Simulation summary

* L10 FePd (P4/mmm): OFR2 highest magnetic moment on any atom 3.04 μB, magnetisation μ_0M 1.44 T, Fermi-level spin polarization magnitude 57 %, energy change from FM to the most stable non-FM ordering 76 meV per magnetic atom; vs observed: ordered moment = 3.01 μB (for Fe, extrapolated from room temperature to 0 K, by neutron diffraction); FePd (L1_0, P4/mmm): saturation magnetisation = 1.382 T (298 K)
* IrO₄Sr (#2): r²SCAN highest magnetic moment on any atom 0.86 μB, magnetisation μ_0M 0.00 T, energy change from FM to the most stable non-FM ordering -246.1 meV per magnetic atom
* MgMn2SbN (P4/mmm): r²SCAN highest magnetic moment on any atom 3.69 μB, magnetisation μ_0M 0.00 T, Fermi-level spin polarization magnitude 0.00 %, energy change from FM to the most stable non-FM ordering -315 meV per magnetic atom
* CaCu4O3 (Pmma): r²SCAN (remark: the magnetic order is undecided) highest magnetic moment on any atom 0.22 μB, energy change from FM to the most stable non-FM ordering -1 meV per magnetic atom
* FeMnRu₂ (#40): r²SCAN highest magnetic moment on any atom 3.47 μB, magnetisation μ_0M 0.03 T, Fermi-level spin polarization magnitude 14 %, energy change from FM to the most stable non-FM ordering -245 meV per magnetic atom
* Co2TaO6 (P42/mnm): r²SCAN highest magnetic moment on any atom 0.33 μB, magnetisation μ_0M 0.13 T, Fermi-level spin polarization magnitude 100 %, energy change from FM to the most stable non-FM ordering 13 meV per magnetic atom
* Co₂IrMn (#63): r²SCAN highest magnetic moment on any atom 3.62 μB, magnetisation μ_0M 1.99 T, Fermi-level spin polarization magnitude 54 %, energy change from FM to the most stable non-FM ordering 161 meV per magnetic atom
* Co₂Sc₂Se₅ (#8): r2SCAN+rVV10 highest magnetic moment on any atom 2.26 μB, magnetisation μ_0M 0.00 T
* MoO₆V₂ (#136): r2SCANh highest magnetic moment on any atom 1.44 μB, magnetisation μ_0M 0.00 T, energy change from FM to the most stable non-FM ordering -25 meV per magnetic atom
* IO₆RuSr₂ (#2): r²SCAN (remark: the magnetic order is undecided) highest magnetic moment on any atom 1.41 μB, magnetisation μ_0M 0.00 T, Fermi-level spin polarization magnitude 0.00 %, energy change from FM to the most stable non-FM ordering -72 meV per magnetic atom
* FeNi₆O₇ (#15): r2SCAN+U highest magnetic moment on any atom 3.42 μB, magnetisation μ_0M 0.00 T, energy change from FM to the most stable non-FM ordering -96 meV per magnetic atom
* CCo₃Ni₃ (#157): GGA-PBEsol highest magnetic moment on any atom 1.18 μB, magnetisation μ_0M 0.73 T, Fermi-level spin polarization magnitude 61 %, energy change from FM to the most stable non-FM ordering 21 meV per magnetic atom
* CoMn₂Ru₅ (#25): r²SCAN (remark: the magnetic order is undecided) highest magnetic moment on any atom 3.39 μB, magnetisation μ_0M 0.00 T, Fermi-level spin polarization magnitude 0.00 %, energy change from FM to the most stable non-FM ordering -220 meV per magnetic atom
* MnO₇RuS (#2): r2SCAN+U+rVV10 highest magnetic moment on any atom 3.36 μB, magnetisation μ_0M 0.00 T
* Ba2Mn2Fe7GaO16 (Pc): r2SCAN+U highest magnetic moment on any atom 4.23 μB, magnetisation μ_0M 0.00 T, energy change from FM to the most stable non-FM ordering -288 meV per magnetic atom
* CuO₅TeTi (#14): r2SCAN+rVV10 highest magnetic moment on any atom 0.64 μB, energy change from FM to the most stable non-FM ordering -17 meV per magnetic atom
* CsCuNi₃O₈ (#194): r2SCAN+U highest magnetic moment on any atom 1.00 μB, magnetisation μ_0M 0.00 T, energy change from FM to the most stable non-FM ordering -27 meV per magnetic atom
* KFeO2 (C2/c): r2SCAN+U highest magnetic moment on any atom 3.67 μB, magnetisation μ_0M 0.00 T, energy change from FM to the most stable non-FM ordering -109.3 meV per magnetic atom; vs observed: KFeO2 (Pbca): ordered moment = 3.91 μB (for Fe, neutron powder diffraction)
* monoclinic CuO (#15): HSE highest magnetic moment on any atom 0.70 μB, magnetisation μ_0M 0.00 T, energy change from FM to the most stable non-FM ordering -16 meV per magnetic atom; vs observed: ordered moment = 0.6 μB (for Cu, approximate)
* Ca₂CoFe₂N₃ (#71): r²SCAN highest magnetic moment on any atom 2.53 μB, magnetisation μ_0M 0.00 T, Fermi-level spin polarization magnitude 0.00 %, energy change from FM to the most stable non-FM ordering -299 meV per magnetic atom
* CGaGeO₆ (#64): r2SCAN+rVV10 highest magnetic moment on any atom 0.57 μB, magnetisation μ_0M 0.00 T, energy change from FM to the most stable non-FM ordering -2 meV per magnetic atom
* Mn14CoGe (Pm-3m): r²SCAN highest magnetic moment on any atom 3.78 μB, magnetisation μ_0M 0.49 T, Fermi-level spin polarization magnitude 30 %
* AlFeO₃ (#161): r2SCAN+U highest magnetic moment on any atom 3.92 μB, magnetisation μ_0M 0.00 T, energy change from FM to the most stable non-FM ordering -138 meV per magnetic atom; vs observed: AlFeO3 (orthorhombic, Pna21): saturation moment per atom = 0.08 μB (powder, approximate, spontaneous magnetization per Fe)
* Ge₂Mn₂Na (#139): r²SCAN highest magnetic moment on any atom 3.75 μB, magnetisation μ_0M 0.00 T, Fermi-level spin polarization magnitude 0.00 %, energy change from FM to the most stable non-FM ordering -165.3 meV per magnetic atom
* Cd₂CuO₃ (#15): r2SCAN+U highest magnetic moment on any atom 0.63 μB, magnetisation μ_0M 0.00 T, energy change from FM to the most stable non-FM ordering -7 meV per magnetic atom
* Ge₄Mn₃MoSm₂ (#6): r²SCAN (remark: 4f moments left out; the magnetic order is undecided) highest magnetic moment on any atom 3.84 μB, magnetisation μ_0M 0.00 T, Fermi-level spin polarization magnitude 0.00 %
* InNi₆Pd₉ (#123): r²SCAN (remark: the magnetic order is undecided) highest magnetic moment on any atom 1.01 μB, magnetisation μ_0M 0.41 T, Fermi-level spin polarization magnitude 78 %, energy change from FM to the most stable non-FM ordering 1 meV per magnetic atom
* As₃BaSr₅ (#2): r²SCAN highest magnetic moment on any atom 0.10 μB, Fermi-level spin polarization magnitude 0.00 %
* AlMoS₅Zr (#166): r2SCAN+rVV10 (remark: the magnetic order is undecided) highest magnetic moment on any atom 0.10 μB, magnetisation μ_0M 0.01 T, Fermi-level spin polarization magnitude 67 %
* NbS₅W (#6): r2SCAN+rVV10 highest magnetic moment on any atom 0.08 μB, magnetisation μ_0M 0.00 T, Fermi-level spin polarization magnitude 1 %
* B₈Ni (#6): r²SCAN highest magnetic moment on any atom 0.53 μB, magnetisation μ_0M 0.00 T, Fermi-level spin polarization magnitude 0.00 %, energy change from FM to the most stable non-FM ordering -8 meV per magnetic atom
* Mn2FeOs (P4/mmm): r²SCAN highest magnetic moment on any atom 3.52 μB, magnetisation μ_0M 0.67 T, Fermi-level spin polarization magnitude 27 %, energy change from FM to the most stable non-FM ordering -153 meV per magnetic atom